DFT results

CaPt in Pm-3m / PBE / calculated electronic band gap 0.0 eV
Rb3Au7 in Cmmm / PBE / atomic volume 29 Å³ per atom [expt.: volume 26.86 Å³/atom (diffraction)]
YPdPb in F-43m, (1 1 0) face / r2SCAN+rVV10 / surface energy σ 1.2 J m⁻²
Ba3Ag4S5 in R-3m / PET-MAD corrected by r2SCAN+rVV10, by classical dynamics (remark: an upper limit) / log₁₀ of the 600 K Ag self-diffusivity D* (defect-free lattice, may be an upper limit) -6.37 log₁₀ of cm²/s / log σ_ion (or upper bound) for Ag in the ideal lattice from DFT-corrected MLIP MD at T = 600 K -1.43 S/cm
NbGa2 in I4_1/amd, (1 1 6) face / RPBE / RPBE activation energy for N2 dissociation from the gas phase 1.27 eV / DFT-RPBE N2 dissociation barrier relative to the adsorbed molecule 1.74 eV / N2 dissociation TS energy (RPBE) 1.27 eV / RPBE molecular adsorption energy of N2 -0.47 eV / final-state energy E_FS for N2 dissociation (adjacent fragments, RPBE) -0.59 eV
NaLiMgS2 in P3m1 / r2SCAN+U ΔSCF, scaled to measurement / E_abs(Eu²⁺, lowest 4f→5d) 2.52 eV / energy of the radiative 5d → 4f transition of divalent europium 2.32 eV
K2Pd6Sb in C2/m, (0 0 1) face / r2SCAN / WF 3.0 eV
Ge: germanium with 1 B, 1 C and 1 H added, and 2 Ge removed, structure 9e4ca8 / PBEsol / energy change from the start 0.53 eV
ScRe2BC in Cmcm / r2SCAN / atomic volume 13 Å³ per atom
Ruddlesden-Popper Ba2ZrO4 in I4/mmm / a learned potential, on slabs that it relaxed and DFT didn't / ⟨γ⟩_Wulff (MLIP-relaxed slabs, not DFT-relaxed) 0.97 J m⁻² / Wulff area fraction of the main facet family from slabs relaxed with a machine-learning potential but not with DFT 41 % / flatness of the equilibrium crystal shape from slabs relaxed with a machine-learning potential rather than DFT 1.43 / elongation of the Wulff construction from slabs optimized with a machine learning interatomic potential but not with DFT 1 / sphericity of the equilibrium crystal shape from slabs relaxed with a machine-learning potential rather than DFT 0.87
LiBr·H2O in Cmcm / r2SCAN / ρ 2.75 g/cm3 / energy relative to competing phases -9 meV per atom / cohesive energy per atom 3.44 eV atom⁻¹ [expt.: LiBr(H2O) (phase not stated): density 2.51 g/cm³]
NpAsS in P21/m / r2SCAN (remark: the magnetic order is undecided) / magnetic moment per atom 1.3 μB per atom
Na2CdBr2F2 in I4/mmm / rev-vdW-DF2 / ρ 3.90 g/cm3 / energy relative to competing phases 143 meV per atom
TlCu4Se3 in P4/mmm / r2SCAN / atomic volume 19 Å³ per atom
SnP2O6 in C2 / r2SCAN+rVV10 / area-weighted mean surface energy from the Wulff construction 0.52 J m⁻² / percentage of total facet area from the dominant form in the equilibrium morphology 31 % / ECS flatness 1.66 / elongation of the Wulff polyhedron 1.23 / sphericity of the Wulff shape 0.84 / formation energy of a 5 nm nanoparticle -2.090 eV atom⁻¹
La2Ni2I in P-6m2, face: (0 0 1) / r2SCAN, with faces that a learned potential relaxed and DFT didn't / E_f (5 nm NP, from slabs relaxed by MLIP, not DFT) -0.596 eV atom⁻¹